First-principles data

Mg2Zr3O8 in P63mc by GGA-PBE → volume 13 Å³/atom
tetragonal ZrNbCN in P4/mmm, #123, +0.5% biaxial strain in the (001) plane by PET-OMat-S (machine-learned potential) → volume 12 Å³/atom
trigonal Zr4Al2CO in P312, #149 by MACE-MPA-0 (machine-learned potential) → volume 17 Å³/atom
tetragonal MoReS6 in P4/m, #83 by GGA-PBEsol → volume 20 Å³/atom
B2 AuLi by r²SCAN → volume 15 Å³/atom
CuZnSe2 in R3m, +2% biaxial strain in the (0001) plane by PET-OMat-S (machine-learned potential) → volume 23 Å³/atom
Na2MoO4 in Fd-3m, +1% biaxial strain in the (001) plane by CHGNet 0.3.0 (machine-learned potential) → volume 14 Å³/atom; vs lab value: unstrained Na2MoO4 (Fd-3m): volume = 13.50 Å³/atom (298 K, diffraction)
simple cubic bismuth in Pm-3m, #221 by WC → volume 34 Å³/atom; vs lab value: Bi (R-3m): volume = 34.99 Å³/atom (4 K, diffraction)